| Compound | Space group | Case | Method | Remark | Theoretical electronic band gap [eV] | measured |
|---|---|---|---|---|---|---|
| CaZrPt2As2 | P63/mmc | - | r²SCAN | - | 0.00 | - |
| InGaN2 | Pmc21 | - | DD-r²SCANH with spin-orbit coupling | - | 1.79 | In0.5Ga0.5N (alloy, wurtzite, P63mc): band gap = 1.75 eV (film, 295 K, optical absorption) |
| Ca6HfO8 | Fm-3m | start: r²SCAN | GW (G0W0@r²SCAN) | - | 6.99 | - |
| Bi3InSi6O18 | P3 | - | DD-RSH-CAM with spin-orbit coupling | - | 5.47 | - |
| MgCdTe2 | P-4m2 | - | DD-r²SCANH with spin-orbit coupling | - | 2.54 | - |
| Mg15CrS16 | I4/mmm | - | r²SCANh | - | 1.77 | - |
| CaAg2Zn9 | I41/amd | - | r²SCAN | - | 0.00 | - |
| BiSb2 | P-3m1 | - | HSE | - | 0.00 | - |
| Ta3SiN | Cmcm | - | r²SCAN | - | 0.00 | - |
| Hf2TaC3 | P-3m1 | - | r²SCAN | - | 0.00 | - |
| TeSO4 | Cc | - | HSE | - | 4.23 | - |
| MgAu2F8 | P21/c | - | r²SCAN | - | 2.57 | - |
| KBaAsO4 | Pnma | - | HSE | - | 6.03 | - |
| Cs24Pr8BiSb15O48 | P3m1 | - | HSE | 4f levels left out | 3.91 | - |
| Er3Cu3Sb4 | I-43d | - | HSE | 4f levels left out | 0.65 | - |
| ZnIn2SnSb4 | I-42m | - | HSE06+D3 | - | 0.63 | - |
| Y3IrO6 | R-3 | - | HSE | - | 3.92 | - |
| GaAl3Sb4 | P-43m | - | HSE | - | 1.12 | - |
| V2SiO5 | P-1 | - | HSE | - | 2.99 | - |
| Heusler Co2TaGa | - | - | r²SCAN | - | 0.00 | - |
| Sr2(O2)F2 | C2/m | - | HSE | - | 5.38 | - |
| Rh4SiAs3 | Pm | - | r²SCAN | - | 0.00 | - |
| SrSiF6 | R-3m | - | HSE | - | 10.19 | - |
| chalcopyrite lithium aluminum telluride | - | - | HSE | - | 3.09 | - |
| ReP3 | Pnma | - | r²SCAN | - | 0.24 | - |
| Ti2CS | P63/mmc | - | r²SCAN | - | 0.00 | band gap = 0 eV (MAX phase, a metal, no gap) |
| alpha-cristobalite gallium phosphate | - | - | G0W0 with spin-orbit coupling | - | 8.38 | GaPO4 (P3121): band gap = 7.1 eV |
| RuPS | P21/c | - | HSE | - | 1.24 | - |
| As2Te3O11 | P-1 | - | HSE | - | 4.65 | - |
| NaCN2H (sodium hydrogen cyanamide) | Pbcm | - | evGW0 | - | 7.72 | - |
| Tl2Ag2GeTe4 | Ibam | - | HSE | - | 0.31 | - |
| CuCd2InS4 | I-42m | - | HSE | - | 1.46 | - |